Computed values

With AM05, we obtain for cubic SZn (uniaxial ε_[111] = +1%, ε⊥ = 0) a computed Eg^dir of 2.354 eV. When unstrained SZn (cubic, F-43m) is measured, the band gap is 3.68 eV (298 K).

Calculations on antifluorite Na₂Se (+1% equibiaxial strain in (001)) with HSE06@PBE yield a computed Eg^dir of 2.869 eV.

With WC, we obtain for wurtzite CSi (uniaxial ε_[0001] = +2.4%, ε⊥ = 0) a computed Eg^dir of 4.018 eV. When unstrained CSi (cubic, F-43m) is measured, the smallest direct gap is 6.0 eV (300 K).

With LDA, we obtain for zinc-blende HfC in F-43m a computed Eg^dir of 0.203 eV.

With HSE06, we obtain for alpha-N₂SZr₂ (-1% equibiaxial strain in (0001)) a computed Eg^dir of 2.762 eV.

Calculations on matlockite-type BaFI with PBE+D3(BJ) yield a computed Eg^dir of 4.391 eV.

With HSE06@PBE, we obtain for AlAs₃GaIn in Imm2 a computed Eg^dir of 1.246 eV.

Calculations on ClCsO₃ in R3m (at the lattice parameters of RbO₃Cl) with B3LYP yield a computed Eg^dir of 7.069 eV.

Calculations on GeC in R-3m with GFN1-xTB (tight binding) yield a computed Eg^dir of 1.331 eV.

Calculations on zinc-blende AlAs in F4̄3m (uniaxial strain ε = +3% along [110]) with GW (G₀W₀@PBE) yield a computed Eg^dir of 2.469 eV. Experiment gives unstrained AlAs (zincblende, F-43m) a smallest direct gap of 3.14 eV (300 K, transmission).

With B3LYP, we obtain for wurtzite BP in P6₃mc (external pressure of 8 GPa) a computed Eg^dir of 4.306 eV. Measurements on BP (F-43m) find a smallest direct gap of 4.25 eV (film, photo- and electroreflectance).

With HSE06@PBE, we obtain for c-AsB (external pressure of 3 GPa) a computed Eg^dir of 4.124 eV. Experimentally, AsB (zinc blende, F-43m) at ambient pressure has a smallest direct gap of 4.12 eV (300 K, spectroscopic ellipsometry).